| Crystal | Symmetry | Case | Method | Result | measured |
|---|---|---|---|---|---|
| GaNaO2 | I-42d | - | HSE06 | V/N 13.1 A^3/atom | GaNaO2 (Pna21): volume 13.12 Å³/atom (diffraction) |
| VCoS3 | P21/m | (100) slab, film thickness 5.8 Å | r2SCAN | specific surface energy 0.87 J/m^2 | - |
| stannite HgCu2SiTe4 | - | (100) slab, film thickness 12.2 Å | LDA | IP 4.57 eV | - |
| Rh2MoTi3 | P4/mmm | (110) slab, film thickness 6.6 Å | SevenNet-0 (machine-learned potential) | specific surface energy 1.74 J/m^2 | - |
| Au4Ag5 | I4/mmm | (110) surface, 18.3 Å film | PBEsol | electron work function 4.84 eV | - |
| Al5Ni2Co2Ru | P4mm | - | HSE06 | calculated E_gap 0.00 eV | - |
| Ba2TaAs3 | Cmcm | (100) surface, 19.2 Å film | r2SCAN | ⟨dNN⟩ 2.788 Å; film thickness (nucleus to nucleus) 17.01 Å; smallest interatomic separation 2.460 Å | - |
| NiPd3Ge4 | Pm | neutral Pd vacancy (V_Pd) (site 3 of 3), supercell of 32 atoms | HSE06 | N(E) within ~0.4 eV of EF 0.244 states/eV per atom | - |